Calculated properties

When Ca2Al2O5 in Ima2 is calculated with DFT (r2SCAN), the ΔE_f is -3.31 eV/atom. Measurements on Ca2Al2O5 (phase not stated) find a formation enthalpy of -707 kcal/mol, or -3.41 eV/atom (298 K).

When the (001) surface of YScSe3 in Cmcm is calculated with DFT (r2SCAN), the surface energy γ is 0.54 J/m².

When Sr3AlAs3 in Cmce is calculated with hybrid DFT (HSE06), the calculated minimum vertical gap between the valence and conduction bands is 1.58 eV and the calculated band gap including spin-orbit coupling is 1.52 eV.

We ran r²SCAN+U on Ca2BiVO6 in Cmc2_1 and found that its magnetic moment is 0.00 μB/atom.

We ran DFT (r2SCAN) on TmMn6Ge6 in P6/mmm and found that its atomic volume is 14.4 A^3/atom. In experiments on it, the volume is 14.72 Å³/atom (diffraction).

We ran DFT (r2SCAN) on Zr3Co3Tl in Cmcm and found that its ΔE_f is -0.11 eV/atom.

We ran hybrid DFT (HSE06) on KLi6TaO6 in R-3m and found that its high-frequency dielectric constant ε_∞ is 3.09, its lowest Γ-point optical vibrational wavenumber is 100 1/cm and its highest phonon frequency at Γ with the non-analytical term correction is 749 1/cm.

We ran DFT (r2SCAN) on CdAu2GeS4 in Pna2_1 and found that its magnetic moment is 0.00 μB/atom.

We ran DD-RSH-CAM with spin-orbit coupling on Ag2CdSiTeS3 in Cm and found that its calculated E_g is 1.83 eV.

We ran the Bethe-Salpeter equation for an X-ray absorption spectrum (on r²SCAN's bands) on YSc3O6 in P21/m and found that its σ_abs at the first O K-edge XAS peak (BSE) is 1.59 Mb.

We ran r²SCAN, from the optical spectrum on NdCuAl3 in I4mm and found that its plasma frequency ω_p of the free electrons is 4.60 eV.

When SbTeSe4 in P2/m is calculated with DFT (r2SCAN), the resistivity–mean free path product is 31.8 10⁻¹⁶ Ω m², the resistivity times electron mean free path along the axis where the product is smallest is 27.3 10⁻¹⁶ Ω m², the resistivity times electron mean free path along the axis where the product is largest is 35.7 10⁻¹⁶ Ω m² and the current spin polarisation (positive for majority spin) is 0.00 %.

We ran DFT (r2SCAN) on ThOs2Al2B in P4/mmm and found that its shear modulus G is 120 GPa and its Young modulus is 294 GPa.

When LaScSi3 in Cmcm is calculated with DFT (r2SCAN), the ΔE_f is -0.72 eV/atom.

We ran DFT (r2SCAN) on KAuSn in C2/m and found that its ΔE_f is -0.36 eV/atom.

We ran r²SCAN+rVV10 on Ba3Al2Ge3 in Cmcm and found that its B_0 is 35 GPa.

We ran HSE06, on the structure from r²SCAN+U on CuMg2V2O8 in P21/c and found that its high-frequency dielectric constant ε_∞ is 3.87.

When SrNdAlO4 in I4mm is calculated with r²SCAN+rVV10, the atomic volume is 12.2 A^3/atom.

We ran DFT (r2SCAN) on the (130) surface of La3Mg7Tl4 in Immm and found that its E_vac − E_F is 3.61 eV.

We ran r²SCAN0 on sodium monoxide (Na2O) in Fm-3m and found that its magnetic moment is 0.00 μB/atom.

When KZnSb in P6_3/mmc (carriers: holes, per-atom: 0.05) is calculated with DFT (r2SCAN), the r2SCAN T_c for p-type doping of 0.05 holes per atom is 0.0 K, the superconducting critical temperature T_c at a hole doping of 0.05 per atom (anisotropic theory, r2SCAN) is 0.0 K, the r2SCAN electron-phonon coupling constant λ at a doping of 0.05 holes per atom is 0.21 and the r2SCAN logarithmically averaged phonon energy ħω_log at a doping of 0.05 holes per atom is 14.2 meV.

When Ag2PbS3 in P21/c is calculated with DFT (r2SCAN), the magnetic moment is 0.00 μB/atom.

We ran r²SCAN, with independent particles on dimagnesium plumbide (Mg2Pb) in P-62m and found that its optical constant k of the film at 248 nm is 2.59 and its 248 nm refractive index (RI) of the film is 0.63.

We ran DFT (PBEsol) on the (312) Ti6AuIn surface in Pm-3 and found that its E_vac − E_F is 3.71 eV.